Calculated properties

CaAgGa3 (space group No. 107) by PET-OMat-S (machine-learned potential) → ΔH_f -0.3 eV atom⁻¹
PtBr3 (space group No. 150) by r²SCAN → density ρ 6.557 g/cc, avg. NN distance r_NN 2.531 Å, lattice parameter a 6.465 Å, c-axis length 9.126 Å, average distance from the Br site to its 2 nearest neighbors 2.564 Å; vs observed: PtBr3 (R-3): density = 6.504 g/cm³
InGaAs2 (space group No. 156), +1.6% (10-10) biaxial strain by OFR2 → atomic volume 26 Å^3/atom
VMnFeMg (space group No. 216) by MACE-MPA-0 (machine-learned potential) → ΔH_f 0.1 eV atom⁻¹
Au2Ag6Bi (space group No. 71), pressure: 6 GPa by HSE → atomic volume 18 Å^3/atom
Ge3O4 (space group No. 55) by GGA-PBEsol → incompressibility 73 GPa
Al8As7Sb (space group No. 121) by revM11 → calculated E_g 6.1 eV
TiAgF6 (space group No. 2) by LDA+U → largest on-site spin moment 0.571 μ_B
SiO2 (space group P21/c) by HSE → calculated direct band gap 7.578 eV; vs observed: SiO2 (P42/mnm): optical gap = 8.75 eV (single crystal, 290 K, optical absorption threshold)
UPd2Al3 (space group No. 191) by HSE (remark: not the ground state) → magnetization M 0.4 μ_B/atom
Zr3TiC2Pb2 (space group P3m1) by HSE → atomic volume 18 Å^3/atom
RuRh4Ni5 (space group No. 156) by PET-OMat-S (machine-learned potential) (remark: without LO-TO splitting) → ω_max(Γ) 277 cm-1
AuRhGeS4 (space group Imma), -2.25% biaxial strain in the (100) plane, other dimensions held by r²SCAN → mean in-plane normal stress in the tension-positive convention -6.146 GPa
HgZnO2 (space group No. 166), -0.8% (10-10) biaxial strain by HSE (remark: doubtful: a label or description may not fit the structure that was computed) → lattice parameter a 3.254 Å, c-axis length 17.91 Å, density ρ 9.145 g/cc, avg. NN distance r_NN 2.003 Å, shortest center-to-vertex distance in the Hg coordination polyhedron 1.962 Å, distance from Hg to its farthest first-shell neighbor 1.962 Å
Sc2FeAl4Ga2 (space group No. 139), cell parameters taken from Sc2FeAl4Si2 by GGA-PBEsol → incompressibility 111 GPa
HfZr2Cu (space group No. 123) by PBEsol+SOC → calculated E_g 0.0 eV